| Formula | Space group | Case | Functional | Result | lab value |
|---|---|---|---|---|---|
| Zn2MgS2Te | #44 | uniaxial ε_[100] = -2.4%, ε⊥ = 0 | HSE06 | calculated lowest direct bandgap 2.199 eV | - |
| ordered Cd0.75Zn0.25S0.75Te0.25 | #156 | +3% equibiaxial strain in (0001), other strain components zero | r²SCAN | calculated lowest direct bandgap 0.233 eV | - |
| GaAl2BAs4 | Pmm2 | on the lattice of GaAl2BP4 | r²SCAN | calculated lowest direct bandgap 0.901 eV | - |
| 3R-WS2 | R3m | -2.4% uniaxial strain along [1-100] | DD-RSH-CAM | calculated lowest direct bandgap 2.637 eV | unstrained WS2 (3R, R3m): smallest direct gap = 2.06 eV (77 K, A exciton transition energy, exciton binding not added) |
| CuAuCs4As2 | #12 | uniaxial ε_[100] = +1.5%, ε⊥ = 0 | LDA | calculated lowest direct bandgap 0.835 eV | - |
| Hg3Cd2BeTe6 | #156 | - | HISS | calculated lowest direct bandgap 1.004 eV | - |
| Li2Cu2TiS4 | I-42m | - | BLYP | calculated lowest direct bandgap 1.717 eV | - |
| Be2AgGaSe4 | I-42m | - | M06-2X | calculated lowest direct bandgap 5.396 eV | - |
| As4O2S2TeSe | #8 | - | SCAN | calculated lowest direct bandgap 1.190 eV | - |
| SiGe2 | #164 | - | r²SCAN | calculated lowest direct bandgap 1.027 eV | - |
| K2S2O5 | #11 | (001) in-plane biaxial strain of -0.75% | SCAN0 | calculated lowest direct bandgap 5.934 eV | - |
| BiLiO2 | #15 | - | HSE06 | calculated lowest direct bandgap 2.690 eV | - |
| Sc2GaN3 | C2/c | - | evGW0@r²SCAN | calculated lowest direct bandgap 2.640 eV | - |
| PF5 | P63/mmc | at 0.5 GPa | revM11 | calculated lowest direct bandgap 15.74 eV | - |
| Hg3Zn2Te5 | I-4m2 | - | HSE06 | calculated lowest direct bandgap 0.657 eV; orientationally averaged effective hole mass (harmonic average) 0.116 m0 | - |
| ordered Fr3SeI0.5Br0.5 | #187 | (0001) in-plane biaxial strain of +2% | DD-r²SCANH | calculated lowest direct bandgap 3.153 eV | - |
| InGaAl2N4 | R3m | -3.6% biaxial strain in the (0001) plane | HSE06 | calculated lowest direct bandgap 1.955 eV | - |
| In2GaNaI6 | #148 | - | mBEEF | calculated lowest direct bandgap 1.097 eV | - |
| perite BiPbO2Cl | - | - | HSE06 | calculated lowest direct bandgap 3.109 eV | optical gap = 2.45 eV (at an unstated temperature, by diffuse reflectance, on a powder) |
| r-BN | - | at 1 gigapascals | GFN1-xTB (tight binding) | calculated lowest direct bandgap 4.050 eV | BN (hexagonal (layered), P63/mmc): smallest direct gap = 6.42 eV (film, 300 K, photocurrent excitation spectroscopy) |
| ordered ZnSn0.5Ge0.5P2 | #82 | at the lattice parameters of Cd2SnGeP4 | revPBE0 | calculated lowest direct bandgap 1.820 eV | - |
| HfK2Cl4Br2 | #87 | - | HSE06 | calculated lowest direct bandgap 5.049 eV | - |
| ordered Si0.5Ge0.25Sn0.25 | #160 | +2.4% equibiaxial strain in (0001), other strain components zero | HSE06 | calculated lowest direct bandgap 0.312 eV | - |
| Al3Ga2In2As7 | #160 | - | r²SCANh | calculated lowest direct bandgap 1.266 eV | - |
| GaAl5N6 | P31m | - | HSE06 | calculated lowest direct bandgap 5.191 eV | - |
| GeSc2Se4 | R3m | - | HSE06 | calculated lowest direct bandgap 1.366 eV | - |
| BeS | P-3m1 | -2% biaxial strain in the (0001) plane | rVV10 | calculated lowest direct bandgap 4.809 eV | - |
| Al2InP2Sb | #44 | - | CAM-B3LYP | calculated lowest direct bandgap 3.586 eV | - |
| BiNa3Se4 | #121 | - | r²SCAN | calculated lowest direct bandgap 1.196 eV | - |
| CuScSe2 | Pmm2 | at 0.5 GPa | LDA | calculated lowest direct bandgap 1.981 eV | - |
| SnIn2S5 | #1 | - | HSE06 | calculated lowest direct bandgap 2.498 eV | - |
| CrCu2S4 | #111 | (001) in-plane biaxial strain of +1% | HSE06 | calculated lowest direct bandgap 1.326 eV | - |